According to PBE, CdTe (cadmium telluride) (+1% uniaxial strain along [111], other dimensions held) has a strain energy of 0.689 meV/atom and a uniaxial stress (tension positive) of 0.596 GPa.

According to HSE06, GaB3N2P2 (space group Pmm2) (at 2 GPa) has a calculated direct gap Eg,dir of 1.957 eV.

At the PBE+D3(BJ) level, FeNbSe4 (iron niobium selenide) (space group Cm) (+0.5% biaxial strain in the (100) plane) shows an average volume per atom of 19.7 Å³ per atom.

According to MACE-MPA-0+D3(BJ) (machine-learned potential), Zr2N2ClBr (space group Pmm2) (+1.6% biaxial strain in the (001) plane, other dimensions held) has a strain energy of 6.466 meV/atom and an average in-plane normal stress (+ tensile, − compressive) of 3.029 GPa.

At the PBE+D3 level, MgZnO2 (magnesium zinc oxide) (space group P3m1) shows a harmonic mean of the directional hole effective masses of 0.983 m_0.

According to PBEsol, Cd2Zn3SeTe4 (space group R3m) (at 2 GPa) has an average volume per atom of 28.2 Å³ per atom.

According to PBE, spinel CdCr2O4 (space group Fd-3m) has a largest local spin magnetic moment μ_spin of 2.885 Bohr magnetons.

At the PBEsol level, an isolated sheet of Sn2S3Se (+6% uniaxial strain along a shortest lattice vector) shows a strain energy of 24.64 meV/atom and a σ2D (uniaxial, tensile positive) of 3.146 N/m.

According to MS2, anatase HfO2 (remark: doubtful: it includes the strain energy of another functional's geometry) has a structural energy difference relative to the P21/c form of 31.70 meV/atom.

According to optB86b-vdW, Fe3CoPt3Ni5 intermetallic (space group Pmm2) has a density of states within about 0.4 eV of the Fermi energy of 0.922 states/eV per atom, a spin polarization ratio near the Fermi energy of -50.35 % and a largest local spin magnetic moment μ_spin of 2.928 Bohr magnetons.

At the r2SCAN level, NiCuAl intermetallic (space group I-4m2) shows a density of states within about 0.2 eV of the Fermi energy of 0.532 states/eV per atom and a Fermi-surface average of vF of 7.225 10⁵ m/s.

As measured, CsCl (Pm-3m) has a band gap of 8.3 eV. According to PBEsol, rock salt CsCl (space group Fm-3m) has a calculated Eg of 4.88 eV.

According to r2SCAN, BaSrHfZrO6 (space group Pmmm) (+1% uniaxial strain along [001], other dimensions held) has a calculated direct gap Eg,dir of 4.004 eV.

According to PBE, GaAl3As4 (gallium aluminum arsenide) (space group Pm) has a minimum first-shell distance around As of 2.477 angstrom and a maximum distance from As to its first-shell neighbors of 2.498 angstrom.

According to MACE-MPA-0 (machine-learned potential), Ba3HfTi2O9 (barium hafnium titanium oxide) (space group P4mm) has a wavenumber of the lowest-lying optical phonon at the Brillouin zone centre (negative if imaginary) of -268.2 cm⁻¹.

According to r2SCAN, TaWAl intermetallic (space group P-6m2) has a wavenumber of the lowest-lying optical phonon at the Brillouin zone centre (negative if imaginary) of -184.6 cm⁻¹.

At the LDA level, Mg2GeSiN4 (space group Pc) (+2% uniaxial strain along [100], other dimensions held) shows a mean nearest-neighbour distance of 1.857 angstrom, a minimum first-shell distance around Si of 1.749 angstrom and a maximum distance from Si to its first-shell neighbors of 1.770 angstrom.

When unstrained SiC (cubic, F-43m) is measured, the smallest direct gap is 6.0 eV (300 K). At the GFN1-xTB (tight binding) level, 3C-SiC (space group F-43m) (+2% biaxial strain in the (111) plane) shows a calculated direct gap Eg,dir of 3.690 eV.

At the PBE level, KScTi2O6 (potassium scandium titanium oxide) (space group Amm2) shows an electron effective mass of 5.14 m_0.

In the lab, unstrained Al2SiO5 (P-1) shows a volume of 9.17 Å³/atom (diffraction). At the rigid-ion Morse (force field) level, kyanite (Al2SiO5) (+1.5% uniaxial strain along [001]) shows an average volume per atom of 9.1 Å³ per atom.

According to MACE-MPA-0 (machine-learned potential), ScIn2GaO6 (scandium indium gallium oxide) (space group R3) (remark: without LO-TO splitting) has a highest-frequency Γ mode without LO–TO splitting of 612 cm⁻¹.

According to r2SCAN, In2Al3N5 (space group R-3m) (+2.4% biaxial strain in the (0001) plane) has a calculated direct gap Eg,dir of 2.742 eV.

At the PBE level, Cu4CoNiSn2 intermetallic (space group Amm2) (-1.2% uniaxial strain along [001]) shows an average volume per atom of 13.8 Å³ per atom.

At the PW91 level, Ag2Ga2SeTe3 (space group Fmm2) (remark: doubtful: it includes the strain energy of another functional's geometry) shows an enthalpy of formation of -0.11 eV/atom.

According to PET-MAD-S 1.6 (machine-learned potential), Cu2TlTe2 (copper thallium telluride) (space group I4/mmm) (-0.5% biaxial strain in the (001) plane) has a strain energy of 0.180 meV/atom and an average in-plane normal stress (+ tensile, − compressive) of -0.234 GPa.

At the PBE level, LaFeTe3 (space group Pm-3m) shows an enthalpy of formation of -0.42 eV/atom.

At the r2SCAN level, In2AlSb3 (indium aluminum antimonide) (space group I-4m2) (+0.5% biaxial strain in the (001) plane) shows a calculated direct gap Eg,dir of 0.589 eV.

According to PBEsol, SnSi3Ge4 (space group I-42m) (+2.4% shear strain between [001] and [110]) has a mean nearest-neighbour distance of 2.419 angstrom, a minimum first-shell distance around Sn of 2.594 angstrom and a maximum distance from Sn to its first-shell neighbors of 2.616 angstrom.

According to r2SCAN, Ga5ScN6 (gallium scandium nitride) (space group P3m1) has a direction-averaged optical dielectric constant of 5.777 and a polarization-averaged long-wavelength refractive index of 2.404.

According to LDA, an isolated sheet of AsVSe4 (remark: doubtful) has a work function φ of 5.40 eV.

At the PBE level, Zn4S2SeTe (space group P3m1) (P3m1 order with 20% unlike pairs) shows an average volume per atom of 23.3 Å³ per atom.

As measured, Ge3N4 (rhombohedral, R-3) has a density of 5.29 g/cm³ (X-ray). At the PBEsol level, Ge3N4 (space group I-43d) shows a calculated density of 5.766 g cm⁻³, a mean nearest-neighbour distance of 1.848 angstrom, a length of lattice vector a of 6.808 angstrom and an average distance from the Ge site to its 8 nearest neighbors of 2.516 angstrom.